| formula | symmetry | system | method | remark | result | lab value |
|---|---|---|---|---|---|---|
| MgCu₂ | I4/mmm, tetragonal | - | r2SCAN | - | lattice parameter a 3.046 Å; cell length c 8.953 Å; crystallographic density Dx 6.053 g/cm³; average nearest-neighbor distance 2.551 Å | MgCu2 (Fd-3m): density = 5.7924 g/cm³ (single crystal, 200 K) |
| demicheleite-(Cl) (BiSCl) | Pnma, orthorhombic | - | PBE+D3(BJ) | - | orientationally averaged effective hole mass (harmonic average) 0.694 m₀ | - |
| NbVW₂S₄Se₄ | P6̄m2, hexagonal | - | PBE+D3(BJ) | - | formation enthalpy -0.8 eV per atom | - |
| YGa₂N₃ | P3̄m1, trigonal | - | PBE | - | elastic stiffness constant C13 81.92 GPa; elastic stiffness constant C33 367.1 GPa; elastic stiffness constant C44 73.97 GPa; VRH Poisson's ratio 0.318; polycrystalline longitudinal sound velocity 6.468 km s⁻¹; transverse elastic wave velocity in the polycrystal 3.341 km s⁻¹ | - |
| SnSiO4 | P21 | +3.6% uniaxial strain along [100] | r2SCAN | - | me* 0.54 m₀ | - |
| Zn₂STe | R3m, rhombohedral | +2.25% uniaxial strain along [0001] | PBE | - | mean strain normal to the load axis -0.514 % | - |
| SrHfO3 | P4mm | - | HSE06@PBE | - | calculated direct gap Eg,dir 5.886 eV | SrHfO3 (Pnma): band gap = 6.1 eV (film, spectroscopic ellipsometry) |
| SnSi₂Ge₃ | I4̄m2, tetragonal | - | PET-OMAD-S (machine-learned potential) | - | average volume per atom 23 Å^3/atom | - |
| monoclinic GaAlO₃ | C2/m, monoclinic | - | GLLB-SC | - | calculated band gap 6.1 eV | GaAlO3 (alloy, R-3c): band gap = 6.45 eV (film, XPS energy-loss onset) |
| Cd₂HgSeTe₂ | I4̄m2, tetragonal | - | Stillinger-Weber (force field) | - | bulk modulus B 46 GPa | - |
| alpha-GeTe | R3m, rhombohedral | +2.25% biaxial strain in the (0001) plane | LDA | - | elastic strain energy 7.985 meV atom⁻¹; mean in-plane stress (negative in compression) 2.302 GPa | - |
| MgZnO₂ | R3̄m, rhombohedral | +2.4% uniaxial strain along [0001], other dimensions held | PBE | without LO-TO splitting | highest-frequency Γ mode without LO–TO splitting 505 cm-1 | - |
| Hf₄O₇Te | Pmm2, orthorhombic | - | PBE | doubtful: it includes the strain energy of another functional's geometry | formation enthalpy -3.1 eV per atom | - |
| ZrMoN2 | P-3m1 | at 2.5 GPa | PBEsol | doubtful | density of states within about 0.2 eV of the Fermi energy 0.319 states/eV per atom | - |
| SnSiGe2O8 | P-1 | - | PBE | - | average volume per atom 10 Å^3/atom | - |
| HgGeSb₂ | R3m, rhombohedral | +1.6% uniaxial strain along [0001] | PBEsol | - | lattice parameter a 4.473 Å; cell length c 22.04 Å; crystallographic density Dx 6.742 g/cm³; average nearest-neighbor distance 2.694 Å; minimum distance from Sb to its nearest neighbors 2.638 Å; longest Sb–X distance (X = first-shell neighbor) 2.826 Å | - |
| CsGaOSe | Pmm2, orthorhombic | - | PBEsol | - | lattice parameter a 3.405 Å; unit-cell parameter b 4.039 Å; cell length c 7.262 Å; crystallographic density Dx 4.948 g/cm³; average nearest-neighbor distance 2.287 Å; minimum distance from O to its nearest neighbors 1.955 Å | - |
| zincblende CuBr | - | - | BLYP | without LO-TO splitting | highest-frequency Γ mode without LO–TO splitting 106 cm-1 | highest zone-centre phonon = 135 cm⁻¹ (77 K, inelastic neutron scattering) |
| MgAl2SnO6 | R32 | - | rigid-ion Morse (force field) | without LO-TO splitting | highest-frequency Γ mode without LO–TO splitting 879 cm-1 | - |
| SrAgSF | P4/nmm | -3.6% uniaxial strain along [001], other dimensions held | PBEsol+D3(BJ) | - | elastic strain energy 7.007 meV atom⁻¹; uniaxial stress σ (positive in tension) -3.667 GPa | - |
| Pb₂ZrHfO₆ | R3m, rhombohedral | - | PBEsol | - | calculated direct gap Eg,dir 2.970 eV | - |
| MgHgZnTe3 | P3m1 | - | PBE | - | lowest optical phonon frequency at Γ (imaginary shown as negative) 22.48 cm-1 | - |
| CuH₄GaO₄ | P2/m, monoclinic | - | PBE+D3(BJ) | doubtful | density of states within about 0.2 eV of the Fermi energy 0.133 states/eV per atom | - |
| Fe₄Co₃Ni | P4/mmm, tetragonal | - | PBE | - | average volume per atom 11 Å^3/atom | - |
| TiFe₂Co₂Ni₇ | P4̄m2, tetragonal | - | MACE-MPA-0 (machine-learned potential) | - | bulk modulus B 201 GPa | - |
| Na₄MnCu₃F₁₂ | Im3̄m, cubic | - | PBE+U | - | lattice parameter a 8.096 Å | - |
| Ti₂CN | Pmm2, orthorhombic | - | AM05 | - | density of states within about 0.4 eV of the Fermi energy 0.309 states/eV per atom | - |
| Cu₂FeSn | Amm2, orthorhombic | - | SevenNet-0 (machine-learned potential) | without LO-TO splitting | highest-frequency Γ mode without LO–TO splitting 219 cm-1 | - |
| ThCo₂Sn₂ | P4/nmm, tetragonal | spins alternating (110) planes | PBEsol | - | total magnetic moment per atom 0.1 μB per atom | - |
| WMoTe4 | P-3m1 | +1.6% biaxial strain in the (0001) plane, other dimensions held | rev-vdW-DF2 | - | average nearest-neighbor distance 2.745 Å; minimum distance from W to its nearest neighbors 2.747 Å; longest W–X distance (X = first-shell neighbor) 2.748 Å | - |
| In₂PBr | Pmn2₁, orthorhombic | +3% uniaxial strain along [100] | PBE+D3(BJ) | - | average volume per atom 30 Å^3/atom | - |
| Sc₂GaAlO₆ | R3, rhombohedral | - | LDA | - | orientationally averaged effective hole mass (harmonic average) 1.587 m₀ | - |